Ir₅Co₃ [P4/mmm, no. 123] / BEEF-vdW (remark: doubtful) / cell volume per atom 13.3 Å³/atom
Zr₂MoC₂N [P3̄m1, no. 164] / PET-OMAD-S (machine-learned potential) / cell volume per atom 11.5 Å³/atom
Y₄AgIn [P4/mmm, no. 123] / PBEsol / cell volume per atom 26.9 Å³/atom
Mg₅Se₂Te₃ [I4̄m2, no. 119], under uniaxial strain of -1.6% in the [001] direction / SevenNet-0 (machine-learned potential) / cell volume per atom 31.2 Å³/atom
NaIrF₆ [R3̄, no. 148] / r2SCAN (remark: doubtful: two programs disagree under PBEsol) / cell volume per atom 14.4 Å³/atom
V3Al [P4/mmm], -0.8% biaxial strain in the (100) plane / HSE06 / cell volume per atom 13.5 Å³/atom
CuInBi [P6₃mc, no. 186] / vdW-DF3-opt2 / cell volume per atom 23.8 Å³/atom
NaZnSb [P-6m2] / HSE06 / cell volume per atom 27.9 Å³/atom [lab value: NaZnSb (P4/nmm): volume 24.61 Å³/atom (diffraction)]
Zr₄In₃ [P6/mmm, no. 191] / r2SCAN / cell volume per atom 22.2 Å³/atom
RhCu₃ [Pmm2, no. 25] / PBEsol / cell volume per atom 12.0 Å³/atom
KInO₂ [P6₃/mmc, no. 194] / MACE-MPA-0 (machine-learned potential) / cell volume per atom 15.2 Å³/atom
Sr₂Cr₃As₂O₂ [I4̄m2, no. 119], external pressure of 12 GPa / r²SCAN+rVV10 / cell volume per atom 14.9 Å³/atom
Mg4HgSeTe4 [I-4] / PBEsol / cell volume per atom 32.0 Å³/atom
Al₃BP₄ [P4̄m2, no. 115] / PET-OMAD-S (machine-learned potential) / cell volume per atom 18.0 Å³/atom
Sc₂Zr₂FeRuCo₂ [I4mm, no. 107], (001) biaxial strain, ε = +1.2% / PBEsol / cell volume per atom 15.7 Å³/atom
Co₄PtNi [P6/mmm, no. 191] / r²SCAN+rVV10 / cell volume per atom 11.7 Å³/atom
BaH₂CdO₂Cl₂ [P3m1, no. 156] / rev-vdW-DF2 / cell volume per atom 17.9 Å³/atom
GaAl5P3As3 [P3m1] / r2SCAN / cell volume per atom 21.7 Å³/atom
SiBr₄ [I4̄2m, no. 121] / rVV10 / cell volume per atom 32.7 Å³/atom [lab value: SiBr4 (P21/c): volume 33.91 Å³/atom (147 K, diffraction)]
MoGa₂Al [I4/mmm, no. 139] / LDA / cell volume per atom 14.4 Å³/atom
BaSrBiInS₅ [Cmc2₁, no. 36] / PBEsol / cell volume per atom 25.4 Å³/atom
BaSrTe2 [R-3m], +1.5% uniaxial strain along [11-20] / MACE-MPA-0 (machine-learned potential) / cell volume per atom 41.3 Å³/atom
NaCl-type GaN, under uniaxial strain of -1% in the [001] direction / GFN1-xTB (tight binding) / cell volume per atom 10.9 Å³/atom [lab value: unstrained GaN (P63mc): volume 11.52 Å³/atom (diffraction)]
Pd₃Si₂ [R3̄m, no. 166] / TM / cell volume per atom 14.0 Å³/atom